DFT results

SrSn5 (Immm), (010) surface, 13.9 Å film | PBEsol (remark: doubtful) | density of states within about 0.2 eV of the Fermi level: 0.582 states/eV per atom
B3P2As (Pmm2) | HSE06 | theoretical widest gap near the Fermi level: 1.824 eV | theoretical gap between filled and empty levels: 1.824 eV
VNi12Ga3 (P4/mmm) | r2SCAN (remark: doubtful) | elastic constant C44: 137.6 GPa | Poisson's ratio (Hill average): 0.296
MoVTe4 (Cm), sheet, 2 layers | LDA (remark: doubtful) | work function: 5.00 eV
BaSrGeO4 (P21/m), neutral O vacancy (site 3 of 3), 28-atom cell, from the pure elements | r²SCAN+rVV10 | formation energy: 4.31 eV
AgCrTiS4 (I212121), Bi substituting for Ti, 1 in 4 | PBEsol+DMFT | largest lasting moment of a d shell in the paramagnet: 3.038 μB | largest instantaneous moment of a d shell: 3.275 μB
Ti2NbSn (P42/mmc), Hf substituting for Nb, 1 in 8 | LDA | density of states within about 0.4 eV of the Fermi level: 1.412 states/eV per atom
Ta3W2Ru (P4/mmm), (110) surface, 9.0 Å thick | optB88-vdW | work function: 4.97 eV
Mg3Cd3Zn2O8 (Amm2), neutral Zn-on-Mg antisite (site 2 of 3), 32-atom cell | PBEsol | mean outward shift of the defect site's first shell of neighbours: 0.012 Å | largest shift of a host atom: 0.041 Å
Hf4CuS8 (I-4m2), neutral V_S defect (4-fold site), supercell of 26 atoms | PBEsol | density of states within about 0.4 eV of the Fermi level: 0.308 states/eV per atom
wurtzite indium(III) antimonide | PBEsol | shear modulus (Hill average): 20.01 GPa | Young's modulus (Hill average): 51.92 GPa | elastic constant C11: 71.39 GPa | elastic constant C12: 31.68 GPa | elastic constant C13: 23.50 GPa | elastic constant C33: 85.06 GPa; vs experimental value: InSb (F-43m): shear modulus = 22.1 GPa (isotropic average of measured elastic constants); InSb (zincblende, F-43m): Young's modulus = 61.9 GPa (isotropic polycrystal average)
MgYPdAu (F-43m), (110) surface, 4.8 Å thick | rMS-RPBEl | work function: 3.00 eV